IrO2 (Pa-3), -3% biaxial strain in the (001) plane by PET-OMat-S (machine-learned potential) → average volume per atom 9.7 Å3/atom; vs measured: unstrained IrO2 (P42/mnm): volume = 10.68 Å³/atom (diffraction)
NaRuO3 (R-3c) by r²SCAN (remark: not the ground state) → average volume per atom 10.8 Å3/atom
TiRu2MoN4 (P-3m1), at 9 GPa by mBEEF → average volume per atom 9.6 Å3/atom
trigonal Pt3SSe5 (#157), +0.5% [11-20] uniaxial strain by vdW-DF3-opt1 → average volume per atom 19.8 Å3/atom
rhombohedral Au3TeO3F3 (#146) by SevenNet-0 (machine-learned potential) (remark: doubtful: it relaxed to a cell whose proportions differ from the given one's by over 8%) → average volume per atom 19.1 Å3/atom
CoCu3Ni4 (P4/mmm) by PBEsol → average volume per atom 10.7 Å3/atom
monoclinic Zn4CuAg (#12), (100) biaxial strain, ε = -4.5% by r²SCAN → average volume per atom 13.7 Å3/atom
tetragonal CuNi2Pd4Co (#99), (001) biaxial strain, ε = +2% by EAM (force field) → average volume per atom 13.3 Å3/atom
cubic Ir3Cr (#221) by LDA → average volume per atom 13.3 Å3/atom
tetragonal Sn2ZnMgSb4 (#82) by SG4 → average volume per atom 32.5 Å3/atom
monoclinic RhCrCoSe4 (#8), parallel spin alignment by LDA → average volume per atom 16.4 Å3/atom
monoclinic PbHgMg4Se4Te2 (#8) by HSE06 → average volume per atom 30.7 Å3/atom
trigonal RuCrMo2N4 (#164) by BLYP → average volume per atom 10.1 Å3/atom
monoclinic Al2Ga4AsSb5 (#5), (001) biaxial strain, ε = -0.5% by MACE-MPA-0 (machine-learned potential) → average volume per atom 28.5 Å3/atom
Ti4AlSiC2 (P-6m2) by LDA → average volume per atom 12.8 Å3/atom
tetragonal AlCrLa2O6 (#123) by r2SCAN+rVV10 (remark: not the ground state) → average volume per atom 11.2 Å3/atom
monoclinic CdSr2GeN (#11) by HSE12s → average volume per atom 25.1 Å3/atom
LiMgLa2Ru2Si4 (C222), +1.5% biaxial strain in the (001) plane by vdW-DF2 → average volume per atom 20.1 Å3/atom
tetragonal HgCdMg2Te4 (#82) by HSE06 → average volume per atom 34.5 Å3/atom
tetragonal AlPt2Mg (#123) by PET-OMAD-S (machine-learned potential) → average volume per atom 14.9 Å3/atom
tetragonal Ga2Y6CN (#123) by r²SCAN → average volume per atom 22.1 Å3/atom
tetragonal Cu2AgCl4 (#111) by AM05 → average volume per atom 23.4 Å3/atom
Sn2Zr2O (P4/mmm) by SevenNet-0 (machine-learned potential) → average volume per atom 19.2 Å3/atom
rhombohedral IrMgF6 (#148) by SevenNet-0 (machine-learned potential) → average volume per atom 14.0 Å3/atom